Calculated properties

| Formula | Symmetry | Case | Theory | Remark | top zone-centre optical mode [1/cm] | observed |
|---|---|---|---|---|---|---|
| tetragonal Cu4Cd4As3P | #107 | - | r²SCAN | without LO-TO splitting | 282 | - |
| orthorhombic InSc2Al | #47 | - | PBEsol | without LO-TO splitting | 267 | - |
| trigonal GaIn2N3 | #156 | - | MACE-MPA-0 (machine-learned potential) | without LO-TO splitting | 639 | - |
| monoclinic SnLiBr3 | #11 | +2.25% shear strain between [100] and [010] | PBEsol | without LO-TO splitting | 334 | - |
| tetragonal Cu2W3 | #139 | - | PET-OMat-S (machine-learned potential) | without LO-TO splitting | 210 | - |
| LaAgZnAl2 | I-4m2 | - | PET-MAD-S 1.6 (machine-learned potential) | without LO-TO splitting | 344 | - |
| rhombohedral Al4InP2Sb3 | #160 | at 4 GPa | PBEsol | without LO-TO splitting | 458 | - |
| tetragonal AlInGe2 | #123 | - | HSE06 | doubtful: it relaxed to a cell whose proportions differ from the given one's by over 8%; without LO-TO splitting | 224 | - |
| tetragonal B3P2Sb | #115 | - | HSE06 | without LO-TO splitting | 783 | - |
| orthorhombic dititanium nitride | #58 | on the lattice of Hf2N | HSE06 | without LO-TO splitting | 385 | - |
| trigonal Ba2H3Br | #164 | +3% shear strain between [11-20] and [1-100] | r²SCAN | without LO-TO splitting | 912 | - |
| tetragonal GaPdNb | #107 | - | SevenNet-l3i5 (machine-learned potential) | without LO-TO splitting | 236 | - |
| rhombohedral GaIn3Se3S | #160 | +4.5% shear strain between [1-100] and [0001] | HSE06+D3(BJ) | without LO-TO splitting | 288 | - |
| orthorhombic GaNi2Y2 | #71 | +1.5% biaxial strain in the (001) plane | PET-OMat-S (machine-learned potential) | without LO-TO splitting | 189 | - |
| orthorhombic indium niobate | #63 | - | r²SCAN+D3(BJ) | without LO-TO splitting | 903 | InNbO4 (P2/c): highest zone-centre phonon 817 cm⁻¹ (powder, Raman spectroscopy) |
| cubic NbGaBa2O6 | #225 | -1.5% biaxial strain in the (111) plane | r²SCAN | without LO-TO splitting | 793 | - |